crystal & space group & measured & functional & result \\
\hline
tetragonal Ti5Al2Sn & I4/mcm, no. 140 & - & r²SCAN & partial DOS of Ti 3d states at E_F per eV and Ti atom 1.06; partial DOS of Al 3p states at E_F per eV and Al atom 0.19; partial DOS of Sn 5s states at E_F per eV and Sn atom 0.006; partial DOS of Sn 5p states at E_F per eV and Sn atom 0.12 \\
Sr2Ni3 & Cmce & - & r²SCAN & average Bader volume per Sr atom 19.4 Å3; average Bader volume per Ni atom 20.5 Å3 \\
cubic PdCr2S4 & Fd-3m, no. 227 & - & r²SCAN & colour parameter L* 64; a* -4; CIE 1976 b* coordinate -4; CIE 1976 a,b chroma 6 \\
monoclinic CaVP4O12 & C2/c, no. 15 & - & r²SCAN+U & G 30.2 GPa; Young's modulus 76.0 GPa; Poisson's ratio 0.26; volumetric mass density 2.85 g/cm³; hydrostatic bulk modulus 50.2 GPa; universal anisotropic index 2.0 \\
BaPdSi2 & Cmcm & - & r²SCAN & hyperbolic bandwidth 0.00 eV; average imaginary part of the interband relative permittivity (800–2500 nm) 22 \\
tetragonal Fe3Pd2 & P4/mmm, no. 123 & - & r²SCAN & ε″ (interband, 0.5 eV) 37; ε″ (interband, 0.75 eV) 39; ε″ (interband, 1 eV) 27; ε″ (interband, 1.25 eV) 28; ε″ (interband, 1.5 eV) 27; ε″ (interband, 2 eV) 20 \\
orthorhombic V5Sb & Cmmm, no. 65 & - & r²SCAN & plasma frequency ω_p 3.09 eV; rms Fermi velocity ⟨v_F²⟩^(1/2) 2.69 ×10⁵ m/s; ρλ 14.9 ×10⁻¹⁶ Ω m²; ħω_p,min 2.92 eV; max. plasma freq. 3.31 eV; ρλ product along the best axis 13.1 ×10⁻¹⁶ Ω m² \\
monoclinic NaGd(NH2)4 & C2/c, no. 15 & - & r²SCAN & shortest N–H bond length 1.02 Å; shortest Gd–N bond length 2.38 Å; shortest Na–N bond length 2.50 Å \\
monoclinic Cs2CaSn2S4 & C2/m, no. 12 & - & r²SCAN+rVV10 shifted to the HSE06 gap & zero-frequency electronic refractive index 2.38; clamped-ion dielectric permittivity ε(∞) 5.65; 589 nm refractive index 2.66; birefringence in the long-wavelength limit 0.137; birefringence value (Δn) at λ = 589 nm 0.206; optical absorption edge at 1 μm⁻¹ (direct transitions only) 1.96 eV \\
rhombohedral KNbO3 & R3m & KNbO3 (Amm2): quadrupole coupling 23.1 MHz (for Nb, for ⁹³Nb) & r²SCAN & Nb quadrupolar coupling constant C_Q (absolute value) 16.1 MHz; frequency of the uppermost Nb NQR line 2.68 MHz; electric field gradient (EFG) V_zz at oxygen nuclei 2.03 ×10²¹ V/m²; oxygen electric field gradient (EFG) asymmetry parameter 0.06; O quadrupolar coupling constant C_Q (absolute value) 1.25 MHz; frequency of the uppermost O NQR line 0.376 MHz \\
orthorhombic SrVO3Cl & Pnma, no. 62 & - & r²SCAN & ΔH_f -2.8 eV/atom \\
tetragonal Cs2SeBr2Cl4 & I4/mmm, no. 139 & - & r²SCAN+rVV10 & average Bader volume per Cs atom 35.8 Å3; average Bader volume per Se atom 14.2 Å3; average Bader volume per Br atom 35.4 Å3; average Bader volume per Cl atom 30.6 Å3 \\